the (001) GaMo4Se8 surface [No. 216] (15.2 Å film) was studied in DFT (PBEsol), where its mean distance to the nearest neighbour equals 2.434 Å, its distance between the film's outermost nuclei equals 12.98 Å and its shortest distance between two atoms equals 2.391 Å.
MgLuYAl [F-43m] was studied in DFT (PBEsol), where its bulk modulus equals 60 GPa.
An ultrathin sheet of ordered MoS1.5Se0.5 [No. 6] (2 layers) was studied in HSE06@PBE (remark: doubtful), where its ionization potential equals 5.12 eV.
Substitutional hafnium on the indium site (Hf(In)) in C2InV [No. 8] (under +1.5% of biaxial strain in the (11-20) plane (on the ordered crystal's own axes), 11.1% Hf) was studied in AM05, where its computed widest gap near the Fermi level equals 0.661 eV and its computed gap between filled and empty levels equals 0.000 eV.
Within PET-OMat-S (machine-learned potential), fcc Pt is found to have a volume of 15.6 Å³/atom. In experiments on it, the volume is 15.09 Å³/atom (diffraction).
Within SCAN, a neutral O vacancy (site 4 of 5) in K3TaNb2O9 [Amm2] (30-atom cell) is found to have a computed widest gap near the Fermi level of 2.337 eV and a computed gap between filled and empty levels of 0.000 eV.
Within DFT (PBEsol), a neutral tungsten-on-silicon antisite (W(Si)) (site 1 of 2) in C2SiW [No. 156] (32-atom cell) is found to have a density of states within about 0.4 eV of the Fermi level of 0.344 states/eV per atom.
Within PBE0@PBE, a neutral hafnium vacancy (V(Hf)) in ordered Hf0.5Zr0.5O2 [No. 115] (24-atom cell) is found to have a computed widest gap near the Fermi level of 3.188 eV, a computed gap between filled and empty levels of 2.304 eV, a net spin moment of the cell of 4 μB and a largest spin moment on one atom of 0.419 μB.
Substitutional gallium on the titanium site (Ga(Ti)) in N4Sc3Ti [No. 221] (1 in 4) was studied in DFT (PBE), where its lattice constant a equals 4.445 Å, its mean distance from the doped site to its 6 nearest neighbours equals 2.260 Å and its change in volume per atom equals 0.560 %.
A neutral selenium vacancy (V(Se)) (site 2 of 3) in As2Se3 [No. 12] (30-atom cell, As-rich) was studied in PET-MAD-S 1.6+D3(BJ) (machine-learned potential), where its formation energy equals 0.97 eV.
Within DFT (PBEsol), substitutional sulfur on the arsenic site (S(As)) (site 2 of 5) in As5GaIn5P [No. 156] (1 in 15) is found to have a substitution energy of -0.33 eV.
A neutral bismuth-on-lutetium antisite (Bi(Lu)) in Bi2ClLuO4 [No. 123] (32-atom cell, from the pure elements) was studied in DFT (PBE), where its formation energy equals 6.61 eV.
HfO6Sr2Ti [No. 87] was studied in DFT (PBEsol) (remark: doubtful), where its hole mass (harmonic mean over directions) equals 2.024 m_e.
Within PBEsol+D3(BJ), ordered CaTe0.75Se0.25 [No. 221] is found to have a longitudinal speed of sound in a polycrystal of 4.468 km/s, a transverse speed of sound in a polycrystal of 2.612 km/s and an elastic Debye temperature of 281.9 K.
Within r2SCAN+D3(BJ), the (110) surface of zinc-blende BP [F-43m] (6.4 Å film) is found to have a computed band gap of 0.86 eV. Experimentally, bulk BP (zinc blende, F-43m) has a band gap of 2.0 eV.
Within optB88-vdW, substitutional phosphorus on the sulfur site (P(S)) (next to 3 Ta) in S4TaW [No. 187] (1 in 16) is found to have a density of states within about 0.4 eV of the Fermi level of 0.352 states/eV per atom.
Within r2SCAN meta-GGA, the (111) surface of Sn [Fm-3m] (11.2 Å film) is found to have a work function of 4.24 eV. In experiments on Sn (phase not stated), the work function is 4.42 eV (relatively uncertain value, contact potential difference).
Cs2PbSnBr4Cl2 [I4/mmm] was studied in r2SCAN meta-GGA, where its electron effective mass equals 0.19 m_e.
The (11-20) surface of ScGaN2 [P3m1] (8.4 Å film) was studied in DFT (PBEsol), where its ionization potential equals 4.41 eV.
A neutral potassium vacancy (V(K)) in perovskite F3KMg [No. 221] (35-atom cell, from the pure elements) was studied in DFT (PBEsol), where its formation energy equals 6.57 eV.
Within AM05, the (110) L10 FeNi surface [No. 123] (7.0 Å film) is found to have a work function of 4.22 eV.
Within DFT (PBE), the (100) ordered Ta0.5Nb0.5N surface [No. 44] (8.9 Å film) is found to have a surface energy of 2.97 J/m2.
Within DFT-LDA, a neutral scandium vacancy (V(Sc)) (site 2 of 3) in ordered Sc0.5Al0.5N [No. 8] (36-atom cell) is found to have a computed widest gap near the Fermi level of 1.020 eV and a computed gap between filled and empty levels of 0.000 eV.
Within MACE-MPA-0 (machine-learned potential), PtPd3Ni2Si3 [Amm2] is found to have a formation energy of -0.65 eV/atom.